DFT results

| crystal | symmetry | system | method | result | measured |
|---|---|---|---|---|---|
| Ru1 Ta4 | #139 | at a pressure of 3 GPa | DFT (PBE) | calculated bandgap energy 0.00 eV | - |
| CoRuSi2 | P4mm | at 3 GPa | DFT (PBE) | mean density of states in a window of roughly ±0.2 eV centred on E_F 0.608 states/eV per atom; mean Fermi velocity ⟨v_F⟩ 2.758 10⁵ m/s | - |
| Ir1 Ru1 | #166 | shear strain of +3.6% between the [0001] and [11̄00] directions | vdW-DF | mean density of states in a window of roughly ±0.2 eV centred on E_F 1.027 states/eV per atom; mean Fermi velocity ⟨v_F⟩ 6.445 10⁵ m/s; strain-induced change in total energy 10.29 meV atom⁻¹; shear stress component 6.198 GPa | - |
| O6 Pb2 Sn1 Zr1 | #123 | - | r2SCAN meta-GGA | volume per atom 13.9 Å^3/atom | - |
| Ge3 Si1 Sn2 | #8 | uniaxial [010] strain of +1.5%, laterally clamped | r2SCAN meta-GGA | mean nearest-neighbour distance 2.513 Å; d_min(Ge–first shell) 2.393 Å; maximum first-shell bond length around germanium 2.701 Å | - |
| In1 O3 Sc1 | #155 | uniaxial [112̄0] strain of +1.6%, laterally clamped | PET-OMAD-S (machine-learned potential) | strain-induced change in total energy 2.728 meV atom⁻¹; tension-positive uniaxial stress 4.463 GPa | - |
| Ag1 O2 Y1 | #194 | (0001)-plane biaxial strain: +3.6%, cell clamped out of plane | DFT (PBE) | strain-induced change in total energy 26.93 meV atom⁻¹; average in-plane stress (tensile positive) 6.848 GPa | - |
| ordered Ge₁.₅Si₁.₅N₄ | #9 | +1.2% (001) biaxial strain | DFT (PBE) | effective mass of electrons 0.36 m0 | - |
| cubic SrF₂ | - | - | DFT (PBE) | volume per atom 16.8 Å^3/atom | volume 16.26 Å³/atom (diffraction) |
| ordered Sn₀.₁₂₅Si₀.₃₇₅Ge₀.₅ | #38 | -3% (001) biaxial strain | DFT-LDA | frequency of the lowest Γ-point optical mode (negative values denote imaginary frequencies) 43.40 cm⁻¹ | - |
| Cd3 Pb1 S4 | #221 | - | r2SCAN meta-GGA | mean density of states in a window of roughly ±0.2 eV centred on E_F 0.107 states/eV per atom | - |
| Al | #225 | - | DFT (PBEsol) | mean density of states in a window of roughly ±0.2 eV centred on E_F 0.389 states/eV per atom; mean Fermi velocity ⟨v_F⟩ 15.00 10⁵ m/s | - |
| Al1 C2 In1 Ti4 | #187 | +1.5% (0001) biaxial strain | PET-OMAD-S (machine-learned potential) | strain-induced change in total energy 5.970 meV atom⁻¹; average in-plane stress (tensile positive) 4.415 GPa | - |
| Al2 Co1 | #164 | - | SevenNet-l3i5 (machine-learned potential) | elastic constant C11 280.1 GPa; elastic constant C12 151.3 GPa; elastic constant C13 134.2 GPa; elastic constant C33 203.7 GPa; elastic constant C44 36.99 GPa | - |
| ordered AlSe₀.₅S₀.₅ | #31 | - | DFT (PBE) | hole eff. mass (directional harmonic avg.) 1.032 m0 | - |
| ordered Hf₀.₄Ti₀.₆N | #12 | - | WC | mean density of states in a window of roughly ±0.2 eV centred on E_F 0.398 states/eV per atom | - |